Task: estimate the MACE-MPA-0 (machine-learned potential) result for the Zr-Ti-In compound Zr<sub>4</sub>TiIn [P4/mmm, No. 123] (remark: without LO-TO splitting).
Answer: highest optical phonon frequency at Γ 177 1/cm

Experiment gives unstrained V2O5 (layered V2O5 (PDF 41-1426), Pmmn) a highest zone-centre phonon of 996 cm⁻¹ (powder, operando Raman spectroscopy).
Q: What does DFT-PBEsol give for orthorhombic V<sub>2</sub>O<sub>5</sub> [Pmmn, No. 59] (+1.5% biaxial strain in the (100) plane) (remark: without LO-TO splitting)?
A: The highest optical phonon frequency at Γ is 1035 1/cm.

Task: estimate the DFT-PBEsol result for ordered K<sub>1.5</sub>Na<sub>0.5</sub>S [P-4m2, No. 115] (remark: without LO-TO splitting).
Answer: highest optical phonon frequency at Γ 203 1/cm

Task: estimate the DFT (LDA) result for CaMn<sub>2</sub>O<sub>8</sub> (calcium manganese oxide) [P-3m1, No. 164] (remark: without LO-TO splitting).
Answer: highest optical phonon frequency at Γ 1022 1/cm

Q: What does rVV10 give for HfZrNbTe<sub>6</sub> (hafnium zirconium niobium telluride) [P3m1, No. 156] (+0.8% biaxial strain in the (0001) plane) (remark: without LO-TO splitting)?
A: The highest optical phonon frequency at Γ is 219 1/cm.

Q: What does DFT-PBEsol give for Tl<sub>4</sub>SbBi<sub>3</sub> [P-43m, No. 215] (on the lattice of In4SbBi3) (remark: without LO-TO splitting)?
A: The highest optical phonon frequency at Γ is 145 1/cm.

Task: estimate the DFT-r2SCAN result for TiCuB (titanium copper boride) [Cmcm, No. 63] (-0.75% biaxial strain in the (001) plane) (remark: without LO-TO splitting).
Answer: highest optical phonon frequency at Γ 860 1/cm

Task: estimate the DFT-r2SCAN result for Ba<sub>3</sub>Be<sub>2</sub>As<sub>4</sub> (barium beryllium arsenide) [C2/m, No. 12] (remark: without LO-TO splitting).
Answer: highest optical phonon frequency at Γ 440 1/cm

Task: estimate the DFT-PBEsol result for Ag2CdGeS4 [I-4] (+1.5% biaxial strain in the (001) plane) (remark: without LO-TO splitting).
Answer: highest optical phonon frequency at Γ 356 1/cm

Q: What does PET-OMAD-S (machine-learned potential) give for La<sub>2</sub>Pd<sub>2</sub>GeAs [P-6m2, No. 187] (remark: without LO-TO splitting)?
A: The highest optical phonon frequency at Γ is 203 1/cm.

Q: What does SevenNet-0 (machine-learned potential) give for B2 RhIn (remark: without LO-TO splitting)?
A: The highest optical phonon frequency at Γ is 149 1/cm.

Task: estimate the DFT-PBEsol result for Lu2OSeF2 [R-3m] (+2% biaxial strain in the (11-20) plane, other dimensions held) (remark: without LO-TO splitting).
Answer: highest optical phonon frequency at Γ 514 1/cm

Q: What does DFT-r2SCAN give for LiVCoAl [F-43m] (+1.2% biaxial strain in the (001) plane) (remark: without LO-TO splitting)?
A: The highest optical phonon frequency at Γ is 529 1/cm.

Task: estimate the PET-OMAD-S (machine-learned potential) result for Mg<sub>3</sub>BeSeTe<sub>3</sub> [Pmm2, No. 25] (remark: without LO-TO splitting).
Answer: highest optical phonon frequency at Γ 439 1/cm

Q: What does MACE-MPA-0 (machine-learned potential) give for the Lu-Ti-Ga compound LuTiGa [P4/nmm, No. 129] (remark: doubtful: it relaxed to a cell whose proportions differ from the given one's by over 8%; without LO-TO splitting)?
A: The highest optical phonon frequency at Γ is 217 1/cm.

Experimentally, unstrained InVO4 (Cmcm) has a highest zone-centre phonon of 918 cm⁻¹ (Raman).
Task: estimate the DFT-r2SCAN result for orthorhombic InVO<sub>4</sub> (-0.75% biaxial strain in the (100) plane) (remark: without LO-TO splitting).
Answer: highest optical phonon frequency at Γ 944 1/cm